Computed values

Within DD-r2SCANH, LiMgP in P6_3mc is found to have a computed band gap of 2.8 eV. Measurements on LiMgP (cubic MgAgAs type (C1b, half-Heusler), F-43m) find a band gap of 2.3 eV (powder, 300 K, UV-Vis diffuse reflectance).
D019 MoRh3 in P6_3/mmc was studied in r2SCAN+rVV10, where its computed band gap equals 0.0 eV.
In3Ga5As8 in P3m1 was studied in HSE06, where its computed band gap equals 0.6 eV.
Zn2ZrO4 in Fd-3m was studied in HSE06, where its computed band gap equals 4.6 eV.
Within HSE06, Sc3In2GaN6 in P3m1 (+1.12% shear strain between [1-100] and [0001]) is found to have a computed band gap of 2.3 eV.
Within r2SCAN+D4, AgInGa4TeS3Se4 in Cm is found to have a computed band gap of 0.8 eV.
BeTe in P4_2/mnm (at 1 GPa) was studied in HSE06, where its computed band gap equals 2.6 eV. In the lab, BeTe (F-43m) at ambient pressure shows a band gap of 2.8 eV (indirect).
Ag2Ge2Si2As5P in P1 was studied in PBEsol, where its computed band gap equals 0.0 eV.